Computed values

We ran vdW-DF-cx on MoI3 in C2/m and found that its largest on-site spin moment is 2.481 Bohr magnetons.
When Ca2 Mn1 O3 in Immm is calculated with r2SCAN+rVV10, the largest on-site spin moment is 4.395 Bohr magnetons.
When GdOF in R-3m is calculated with BEEF-vdW, the largest on-site spin moment is 6.760 Bohr magnetons.
When Cl5 Fr2 Mo1 O1 in I4mm is calculated with TPSS, the largest on-site spin moment is 0.833 Bohr magnetons.
We ran HSE06 on B2 Co3 Ho1 in P6/mmm (uniaxially strained by +3% along [11-20], zero transverse strain) and found that its largest on-site spin moment is 3.960 Bohr magnetons. Measurements on unstrained B2 Co3 Ho1 (phase not stated) find an ordered moment of 5.08 μB (for Ho, 4.5 K, neutron diffraction).
When Ag1 In1 Mn1 Te3 in P1 (ε_biax = -3% in the (100) plane) is calculated with r2SCANh, the largest on-site spin moment is 4.408 Bohr magnetons.
We ran revPBE0 on ZrVI6 in P-31m (remark: not the ground state) and found that its largest on-site spin moment is 2.591 Bohr magnetons.
We ran LDA on Cu2 Ge1 O4 in C2/c (uniaxially strained by +2.4% along [100]) and found that its largest on-site spin moment is 0.000 Bohr magnetons. Measurements on unstrained Cu2 Ge1 O4 (I41/amd) find an ordered moment of 0.89 μB (for Cu, 2 K, neutron powder diffraction).
We ran HSE06 on CaMn2Bi2 in P-3m1 (remark: not the ground state) and found that its largest on-site spin moment is 4.732 Bohr magnetons. In the lab, it shows an ordered moment of 3.85 μB (for Mn, at 5 K, by neutron diffraction, on a powder).
We ran MVS on Ni3 O6 Pt1 in R3 (ε_biax = +2% in the (0001) plane) and found that its largest on-site spin moment is 1.610 Bohr magnetons.
We ran PBEsol on Ba2 Ir1 O6 Zn1 in Fm-3m (ε_biax = -1% in the (001) plane) (remark: not the ground state) and found that its largest on-site spin moment is 1.081 Bohr magnetons, its elastic strain energy is 1.529 meV per atom and its mean in-plane normal stress in the tension-positive convention is -1.942 GPa.
We ran AM05 on Al1 Pd2 V1 in Fm-3m (remark: not the ground state) and found that its largest on-site spin moment is 1.434 Bohr magnetons.
We ran PBEsol+SOC on Co1 O2 Se2 Sr2 Zn1 in P3m1 (remark: not the ground state) and found that its largest on-site spin moment is 2.315 Bohr magnetons and its highest atom-resolved orbital moment mL in absolute value is 0.154 Bohr magnetons.
We ran r²SCAN on La2 Mn2 O3 Te2 in I4/mmm (ε_biax = -2.4% in the (100) plane) (remark: doubtful: the result may have an error that comes from the set-up or the analysis) and found that its largest on-site spin moment is 4.129 Bohr magnetons.
When Cl1 Eu1 O1 in R-3m is calculated with HSE06, the largest on-site spin moment is 5.966 Bohr magnetons.
When HfV3S3Se5 in Pm is calculated with HISS, the largest on-site spin moment is 1.716 Bohr magnetons.
We ran PBEsol+SOC on ilmenite-type NaMnCl3 (ε_biax = -3% in the (11-20) plane) and found that its largest on-site spin moment is 4.443 Bohr magnetons and its highest atom-resolved orbital moment mL in absolute value is 0.003 Bohr magnetons.
We ran vdW-DF2 on Mg5 O6 V1 in C2/m and found that its largest on-site spin moment is 2.580 Bohr magnetons.
When Cd1 Mn2 O6 Ti1 in R3 is calculated with N12-SX, the largest on-site spin moment is 4.456 Bohr magnetons.
We ran HSE06 on Te2 V1 in P-6m2 (keeping the MoTe2 lattice) and found that its largest on-site spin moment is 1.447 Bohr magnetons.
When Ca2ZrMnO6 in Fm-3m is calculated with DD-PBE0 (remark: not the ground state), the largest on-site spin moment is 2.788 Bohr magnetons.
We ran HSE12s on Au1 C1 Cr1 Sc2 in P4/mmm (at a pressure of 4 GPa) (remark: doubtful: differences from other cells or methods may come from unequal k-meshes, smearings or other settings) and found that its largest on-site spin moment is 2.804 Bohr magnetons.
When Br3 Cl1 V1 in Pmn21 is calculated with SCAN+rVV10, the largest on-site spin moment is 1.056 Bohr magnetons.
When Cl3 Rb1 V1 in P63/mmc is calculated with HSE06 (remark: not the ground state; doubtful: the run may have ended in a false, metastable or unconverged electronic or spin state), the largest on-site spin moment is 2.085 Bohr magnetons. In the lab, it shows an ordered moment of 2.3 μB (for V, extrapolated to 0 K).